Calculated properties

Calculations on HfTiO$_{4}$ (space group No. 119) with LDA yield a lattice parameter along the a axis of 3.850 Å, a c of 9.955 Å, a density of 6.535 g/cm^3 and a nearest-neighbor distance averaged over all atoms of 1.963 Å. Experiment gives HfTiO4 (Pbcn) a density of 7.21 g/cm³. Calculations on Fe$_{2}$Co$_{2}$PdNi$_{3}$ (space group No. 25) with GGA-PBEsol yield a lattice parameter along the a axis of 3.559 Å, a unit-cell parameter b of 3.568 Å, a c of 7.044 Å, a density of 9.503 g/cm^3, a nearest-neighbor distance averaged over all atoms of 2.466 Å and a distance from palladium to the closest atom in its first coordination shell of 2.520 Å. With r²SCAN, we obtain for MgO (space group Fm-3m) (at 6 GPa) a lattice parameter along the a axis of 4.150 Å, a density of 3.747 g/cm^3, a nearest-neighbor distance averaged over all atoms of 2.075 Å, a distance from oxygen to the closest atom in its first coordination shell of 2.075 Å, a maximum first-shell O–neighbour separation r$_{max}$ of 2.075 Å and a relative volume variation of -3.201 %. Experimentally, MgO (periclase, Fm-3m) at ambient pressure has a = 4.2 Å (fully sintered) and a density of 3.57 g/cm³ (ceramic, 298 K). Calculations on InFe3O6 (space group C2/m) with PBE+U yield a lattice parameter along the a axis of 5.276 Å, a unit-cell parameter b of 9.042 Å, a c of 5.465 Å and a ∠(a, c) of the conventional cell of 108.2 degrees. Calculations on HgMn$_{6}$VO$_{12}$ (space group No. 2) with PBE+U yield a lattice parameter along the a axis of 6.518 Å, a unit-cell parameter b of 6.532 Å and a c of 6.553 Å. With GGA-PBE, we obtain for TmYFe$_{4}$Ge$_{4}$ (space group No. 123) a lattice parameter along the a axis of 3.958 Å and a c of 10.20 Å. Calculations on Li$_{2}$Mn$_{3}$VO$_{8}$ (space group No. 166) with GGA-PBEsol yield a lattice parameter along the a axis of 5.712 Å, a c of 14.17 Å, a density of 4.451 g/cm^3 and a nearest-neighbor distance averaged over all atoms of 1.927 Å. With GGA-PBEsol, we obtain for SrAgSF (space group No. 129) (-3.6% uniaxial strain along [001]) a lattice parameter along the a axis of 4.087 Å, a c of 8.593 Å, a density of 5.705 g/cm^3, a nearest-neighbor distance averaged over all atoms of 2.544 Å, a distance from fluorine to the closest atom in its first coordination shell of 2.458 Å and a maximum first-shell F–neighbour separation r$_{max}$ of 2.458 Å. In experiments on unstrained SrAgSF (P4/nmm), a = 4.059 Å. Calculations on ReMo3S8 (space group No. 187) (uniaxial strain ∥ [1-100]: -1.5%) with PBE+D3(BJ) yield a lattice parameter along the a axis of 3.112 Å, a c of 24.08 Å, a density of 5.958 g/cm^3, a nearest-neighbor distance averaged over all atoms of 2.389 Å, a distance from sulfur to the closest atom in its first coordination shell of 2.387 Å and a maximum first-shell S–neighbour separation r$_{max}$ of 2.403 Å. With r²SCAN, we obtain for moganite (SiO2) (space group C2/c) (+1% uniaxial strain along [001]) a lattice parameter along the a axis of 13.84 Å, a unit-cell parameter b of 4.858 Å, a c of 8.811 Å, a density of 2.607 g/cm^3, a nearest-neighbor distance averaged over all atoms of 1.612 Å and a distance from silicon to the closest atom in its first coordination shell of 1.611 Å. Experiment gives unstrained SiO2 (hexagonal quartz-like) a density of 2.65 g/cm³. Calculations on Zr$_{5}$CuSn$_{3}$ (space group No. 193) (-1.5% uniaxial strain along [0001]) with r²SCAN yield a lattice parameter along the a axis of 8.672 Å, a c of 5.790 Å, a density of 7.713 g/cm^3, a nearest-neighbor distance averaged over all atoms of 2.827 Å, a distance from zirconium to the closest atom in its first coordination shell of 2.693 Å and a maximum first-shell Zr–neighbour separation r$_{max}$ of 3.089 Å. Measurements on unstrained Zr5CuSn3 (P63/mcm) find a = 8.6, c = 5.868 Å (X-ray diffraction). With GGA-PBEsol, we obtain for In$_{5}$GaNAs$_{5}$ (space group No. 8) (-0.75% uniaxial strain along [001]) a lattice parameter along the a axis of 15.32 Å, a unit-cell parameter b of 4.142 Å, a c of 9.665 Å, a density of 5.795 g/cm^3, a nearest-neighbor distance averaged over all atoms of 2.418 Å and a distance from nitrogen to the closest atom in its first coordination shell of 1.980 Å. Calculations on CdCl2-type MnCl$_{2}$ with rev-vdW-DF2 (remark: not the ground state) yield a lattice parameter along the a axis of 3.661 Å, a c of 17.39 Å, a density of 3.106 g/cm^3 and a nearest-neighbor distance averaged over all atoms of 2.530 Å. When it is measured, a = 3.711, c = 17.59 Å (scacchite, 298 K, X-ray diffraction) and the density is 2.977 g/cm³ (C19). With GGA-PBEsol, we obtain for Hf$_{5}$ZrN$_{6}$ (space group No. 10) a lattice parameter along the a axis of 5.513 Å, a unit-cell parameter b of 3.181 Å, a c of 7.801 Å, a density of 12.96 g/cm^3, a nearest-neighbor distance averaged over all atoms of 2.236 Å and a ∠(a, c) of the conventional cell of 90.01 degrees. Calculations on In$_{3}$GaN$_{4}$ (space group No. 156) with GGA-PBEsol yield a lattice parameter along the a axis of 3.448 Å, a c of 22.48 Å, a density of 6.747 g/cm^3 and a nearest-neighbor distance averaged over all atoms of 2.072 Å. Calculations on ScInGaN$_{3}$ (space group No. 156) (+2.25% uniaxial strain along [1-100]) with GGA-PBE yield a lattice parameter along the a axis of 3.479 Å, a c of 8.319 Å, a density of 5.254 g/cm^3, a nearest-neighbor distance averaged over all atoms of 2.051 Å, a distance from indium to the closest atom in its first coordination shell of 2.144 Å and a maximum first-shell In–neighbour separation r$_{max}$ of 2.194 Å.